MnNiCu2 (I4/mmm) was studied in PBEsol, where its E_f equals 0.03 eV per atom.

CoHf2 (I4/mcm, no. 140) was studied in rVV10, where its E_f equals -0.30 eV per atom.

Within r2SCAN+D3(BJ)-ATM, KMgCuS2 (P2/c) (remark: doubtful: it includes the strain energy of another functional's geometry) is found to have an E_f of -1.22 eV per atom.

Pd3CuZn2 (P4/mmm) was studied in PBEsol, where its E_f equals -0.45 eV per atom.

Within HSE06, In2BaTe3Se (C2, no. 5) is found to have an E_f of -0.99 eV per atom.

Within PBEsol, ordered MgSnP1.5Sb0.5 (C2, no. 5) is found to have an E_f of -0.23 eV per atom.

PbAgLa (P6_3mc, no. 186) was studied in PBEsol, where its E_f equals -0.53 eV per atom.

Within rVV10, Sn2WMoTe8 (P3m1) is found to have an E_f of 0.03 eV per atom.

WSr2O5 (C2/c, no. 15) was studied in PBEsol, where its E_f equals -2.75 eV per atom.

Within r²SCAN, Ca2HgZnTe4 (R3m) is found to have an E_f of -0.95 eV per atom.

Within WC, KF3 (R-3m, no. 166) is found to have an E_f of -1.44 eV per atom.

Within PET-OMat-S (machine-learned potential), SnCu (P6/mmm, no. 191) is found to have an E_f of 0.04 eV per atom.

InSn3N (Pm-3m, no. 221) was studied in HSE06, where its E_f equals 0.58 eV per atom.

ordered LiMg0.5Zn0.5As (P-4m2, no. 115) was studied in GAM, where its E_f equals -0.20 eV per atom.

WNb3Ta2C6 (P3m1, no. 156) was studied in SCAN (remark: doubtful: it includes the strain energy of another functional's geometry), where its E_f equals -0.47 eV per atom.

Within LDA, red lead (Pb3O4) (P2_1/c, no. 14) is found to have an E_f of -1.17 eV per atom. Experimentally, Pb3O4 (P42/mbc) has a formation enthalpy of -718.6 kJ/mol (298 K, Kubaschewski thermochemical tables).